{"formula": "monoclinic NbVB8", "sg": "C2/m, No. 12", "case": "at a pressure of 3 GPa", "xc": "r2SCAN", "remark": "without LO-TO splitting", "top zone-centre optical mode [cm^-1]": 897}
{"formula": "orthorhombic cadmium telluride", "sg": "Pmmn, No. 59", "xc": "r2SCAN", "remark": "without LO-TO splitting", "top zone-centre optical mode [cm^-1]": 161, "lab value": "CdTe (F-43m): highest zone-centre phonon = 141 cm⁻¹ (Raman scattering)"}
{"formula": "orthorhombic sodium selenide", "sg": "Fdd2, No. 43", "xc": "HSE06", "remark": "without LO-TO splitting", "top zone-centre optical mode [cm^-1]": 216}
{"formula": "GaAlO2", "sg": "R-3m", "case": "+2.4% uniaxial strain along [1-100], other dimensions held", "xc": "PBEsol", "remark": "without LO-TO splitting", "top zone-centre optical mode [cm^-1]": 683}
{"formula": "hexagonal AuCuIn2O4", "sg": "P-6m2, No. 187", "xc": "r2SCAN", "remark": "without LO-TO splitting", "top zone-centre optical mode [cm^-1]": 705}
{"formula": "hexagonal TiHfCAs", "sg": "P63mc, No. 186", "xc": "PET-MAD-S 1.6 (machine-learned potential)", "remark": "without LO-TO splitting", "top zone-centre optical mode [cm^-1]": 554}
{"formula": "rhombohedral bismuth telluride", "sg": "R-3m, No. 166", "xc": "rVV10", "remark": "without LO-TO splitting", "top zone-centre optical mode [cm^-1]": 133, "lab value": "highest zone-centre phonon = 134 cm⁻¹ (tetradymite, Raman spectroscopy)"}
{"formula": "tetragonal silver aluminum telluride", "sg": "I-42d, No. 122", "xc": "r2SCAN", "remark": "without LO-TO splitting", "top zone-centre optical mode [cm^-1]": 313}
{"formula": "hexagonal Zn7Sb", "sg": "P-6m2, No. 187", "xc": "HSE06", "remark": "without LO-TO splitting", "top zone-centre optical mode [cm^-1]": 189}
{"formula": "tetragonal Sr4GeSe5", "sg": "I4, No. 79", "xc": "r2SCAN", "remark": "without LO-TO splitting", "top zone-centre optical mode [cm^-1]": 193}
{"formula": "RaPbSe2", "sg": "R-3m", "xc": "HSE06", "remark": "without LO-TO splitting", "top zone-centre optical mode [cm^-1]": 140}
{"formula": "Fe3PdC", "sg": "Pm-3m", "xc": "r2SCAN", "remark": "without LO-TO splitting", "top zone-centre optical mode [cm^-1]": 692}
{"formula": "tetragonal Ta8Si3C", "sg": "P422, No. 89", "xc": "HSE06", "remark": "without LO-TO splitting", "top zone-centre optical mode [cm^-1]": 480}
{"formula": "tetragonal Ru3Al2Si", "sg": "P4/mmm, No. 123", "case": "lattice fixed to that of Co3Al2Si", "xc": "PBEsol", "remark": "without LO-TO splitting", "top zone-centre optical mode [cm^-1]": 467}
{"formula": "MnRh2Sb", "sg": "Fm-3m", "case": "on the lattice of MnCo2Sb", "xc": "PBEsol", "remark": "without LO-TO splitting", "top zone-centre optical mode [cm^-1]": 272}
{"formula": "monoclinic BeCdZnTe2Se", "sg": "C2, No. 5", "xc": "PET-OMat-S+D3(BJ) (machine-learned potential)", "remark": "without LO-TO splitting", "top zone-centre optical mode [cm^-1]": 476}
{"formula": "monoclinic ordered Sn0.875Ge0.125", "sg": "Cm, No. 8", "case": "at a pressure of 6 GPa", "xc": "PBEsol", "remark": "without LO-TO splitting", "top zone-centre optical mode [cm^-1]": 240}
{"formula": "Ag3PdNi", "sg": "P2/m", "case": "at 16 GPa", "xc": "PBEsol", "remark": "without LO-TO splitting", "top zone-centre optical mode [cm^-1]": 286}
{"formula": "tetragonal NaLiAg2HfS4", "sg": "P-42m, No. 111", "case": "biaxially strained by +2% in the (001) plane, cell otherwise fixed", "xc": "PBEsol", "remark": "without LO-TO splitting", "top zone-centre optical mode [cm^-1]": 418}
{"formula": "hexagonal TeAsBr", "sg": "P63mc, No. 186", "case": "lattice fixed to that of TeAsCl", "xc": "LDA", "remark": "without LO-TO splitting", "top zone-centre optical mode [cm^-1]": 252}
{"formula": "orthorhombic Na3SbS2Se2", "sg": "Fmm2, No. 42", "xc": "r2SCAN", "remark": "without LO-TO splitting", "top zone-centre optical mode [cm^-1]": 381}
{"formula": "trigonal ordered In0.5Ga0.5Sb0.25As0.75", "sg": "P3m1, No. 156", "xc": "PBEsol", "remark": "without LO-TO splitting", "top zone-centre optical mode [cm^-1]": 252}
{"formula": "Ba2EuCaMg2", "sg": "I4/mmm", "xc": "r2SCAN", "remark": "not the ground state; without LO-TO splitting", "top zone-centre optical mode [cm^-1]": 160}
{"formula": "rhombohedral ordered In0.4Ga0.6Sb0.6As0.4", "sg": "R3m, No. 160", "xc": "PBEsol", "remark": "without LO-TO splitting", "top zone-centre optical mode [cm^-1]": 242}
{"formula": "rhombohedral ordered Ca2NCl0.5I0.5", "sg": "R-3m, No. 166", "xc": "PBEsol", "remark": "without LO-TO splitting", "top zone-centre optical mode [cm^-1]": 484}
{"formula": "cubic Cs2RbAsF6", "sg": "Fm-3m, No. 225", "xc": "WC", "remark": "without LO-TO splitting", "top zone-centre optical mode [cm^-1]": 461}
{"formula": "tetragonal Co3Cu", "sg": "I4/mmm, No. 139", "xc": "HSE03", "remark": "without LO-TO splitting", "top zone-centre optical mode [cm^-1]": 259}
{"formula": "RuPtRhAl3", "sg": "Amm2", "xc": "HSE06", "remark": "without LO-TO splitting", "top zone-centre optical mode [cm^-1]": 376}
{"formula": "tetragonal MgAg2SnS4", "sg": "P-42m, No. 111", "case": "ε_biax = -3% in the (001) plane", "xc": "PET-OMat-S (machine-learned potential)", "remark": "without LO-TO splitting", "top zone-centre optical mode [cm^-1]": 352}
{"formula": "tau-manganese aluminum", "xc": "LDA", "remark": "doubtful: it relaxed to a cell whose proportions differ from the given one's by over 8%; without LO-TO splitting", "top zone-centre optical mode [cm^-1]": 363}
{"formula": "ZnO", "sg": "F-43m", "case": "+1.2% uniaxial strain along [001]", "xc": "LDA", "remark": "without LO-TO splitting", "top zone-centre optical mode [cm^-1]": 414, "lab value": "ZnO (P63mc): highest zone-centre phonon = 552 cm⁻¹ (the silent B1 mode, at 10 K, by inelastic neutron scattering, on a single crystal)"}
{"formula": "ScPO4", "sg": "P21/c", "xc": "PBEsol", "remark": "without LO-TO splitting", "top zone-centre optical mode [cm^-1]": 866}